Crystal; Symmetry; Case; Theory; Remark; Result; measured
AlZrHf; Pm; -; BEEF-vdW; -; V/N 20.8 A^3/atom; -
PdNb2; P4/nmm; -; r²SCAN+D3(BJ)-ATM+SOC; -; formation energy per atom -0.24 eV per atom; -
SnGe; R-3m; pressure: 1 GPa; PET-MAD-S 1.6 (machine-learned potential); -; V/N 28.9 A^3/atom; -
Sn5Si7; Cm; at 1.5 GPa; DFT (r2SCAN); -; V/N 26.8 A^3/atom; -
RbSr2O6I; R-3; -; DFT (PBEsol); -; V/N 16.4 A^3/atom; -
Hf4Al; I4/m; -; hybrid DFT (HSE06); -; lowest optical phonon frequency at Γ (imaginary shown as negative) 73.20 cm-1; -
AlGa2Y2As5; R3m; -; PET-MAD-S 1.6 (machine-learned potential); -; lowest optical phonon frequency at Γ (imaginary shown as negative) -31.14 cm-1; -
CdHg2ZnS4; I-42m; -; hybrid DFT (HSE06); without LO-TO splitting; highest phonon wavenumber at q = 0 (without LO–TO splitting) 296 cm-1; -
InZn2PN4; I-4; -; AM05; doubtful; harmonic mean of the directional hole effective masses 0.970 m_0; -
YInO3; Pna21; -; DFT (r2SCAN); -; εs 24.0; YInO3 (P63cm): static permittivity = 10 (295 K, impedance spectroscopy)
Al3Fe2Mn; P4/mmm; -; DFT (PBEsol); -; V/N 11.8 A^3/atom; -
Mo2BGa; P63/mmc; -; DFT (r2SCAN); -; electronic DOS in a window of about ±0.2 eV centered on the Fermi energy 0.466 states/eV per atom; -
GaRh4Mg2Si; P4/mmm; -; r²SCAN+rVV10; -; electronic DOS in a window of about ±0.2 eV centered on the Fermi energy 0.175 states/eV per atom; -
Hg3SbAs2P3; P31m; -; HSE12s+SOC; -; computed Eg 0.43 eV; -
PbSnHg2As4; I-42m; -; TM; -; electronic DOS in a window of about ±0.2 eV centered on the Fermi energy 0.161 states/eV per atom; -
chalcopyrite ZnGeAs2; I-42d; -; DFT (PBEsol); -; "lowest optical phonon frequency at Γ (imaginary shown as negative) 66.44 cm-1; average κL at room temperature 17.43 W m-1 K-1; κ_lat ⊥ c at room temperature 16.98 W m-1 K-1; lattice thermal conductivity in the c direction at room temperature 18.34 W m-1 K-1; average lattice thermal conductivity of the isotopically pure crystal at room temperature 17.89 W m-1 K-1"; thermal conductivity = 11 W/(m K) (300 K), thermal conductivity = 11.3 W/(m K) (298 K)
Zn2Mg2S3Se; Pm; uniaxially strained by +0.8% along [010]; DFT (r2SCAN); -; V/N 22.0 A^3/atom; -
AgLaMgY; F-43m; -; PET-MAD-S 1.6 (machine-learned potential); without LO-TO splitting; highest phonon wavenumber at q = 0 (without LO–TO splitting) 208 cm-1; -
K2CaSn2S4; C2/m; -; DFT (PBEsol); doubtful; εs 13.1; -
InAgNi2; P4/mmm; -; SevenNet-l3i5 (machine-learned potential); -; formation energy per atom 0.02 eV per atom; -
ZnMoNbTi; P4mm; -3% uniaxial deformation along [001], cell otherwise fixed; DFT (r2SCAN); -; lowest optical phonon frequency at Γ (imaginary shown as negative) 151.0 cm-1; -
AuAg3Se2; R32; uniaxially strained by +1% along [11-20]; DFT (r2SCAN); -; computed Eg 0.18 eV; unstrained AuAg3Se2 (I4132): band gap = 0.9 eV (powder, diffuse reflectance)
AlIn3P4; I-42m; -; DFT (r2SCAN); -; "a 5.796 Å; c-axis lattice parameter 11.57 Å; mass per unit volume 4.232 g/cm3; average distance from each atom to its closest neighbor 2.445 Å; minimum first-shell distance around In 2.548 Å; maximum first-shell bond length around indium 2.565 Å"; -
ScTiCo4; F-43m; -; WC; -; formation energy per atom -0.36 eV per atom; -
Pb2FeKO6; R3; -; MACE-MPA-0 (machine-learned potential); "not the ground state; doubtful: it relaxed to a cell whose proportions differ from the given one's by over 8%; without LO-TO splitting"; highest phonon wavenumber at q = 0 (without LO–TO splitting) 546 cm-1; -
PbTe; P63/mmc; -1.2% equibiaxial strain in (11-20); GFN1-xTB (tight binding); -; "strain energy per atom 2.268 meV atom⁻¹; average in-plane stress (σxx + σyy)/2 (tensile > 0) -1.064 GPa"; -
CuPt-ordered InAlP2; R3m; +1% uniaxial strain along [0001]; GFN1-xTB (tight binding); -; V/N 23.9 A^3/atom; -
IrCsTe2; R-3m; -; hybrid DFT (HSE06); -; computed minimum direct band gap 1.603 eV; -
CaMg2NBi; P4/mmm; -; mTASK; -; computed Eg 0.87 eV; -
SnNi3; I4/mmm; -; DFT (r2SCAN); -; "a 3.774 Å; c-axis lattice parameter 7.056 Å; mass per unit volume 9.741 g/cm3; average distance from each atom to its closest neighbor 2.583 Å; minimum first-shell distance around Sn 2.583 Å; maximum first-shell bond length around tin 2.669 Å"; -
Cs4H4TeSSe2; Cm; -; DFT (PBEsol); -; "lowest optical phonon frequency at Γ (imaginary shown as negative) 13.81 cm-1; mean electronic dielectric constant ε∞ 3.257; long-wavelength index of refraction (isotropic average) 1.805"; -
SeAs2O6F2; P-3; -; rVV10; -; bulk modulus K 29 GPa; -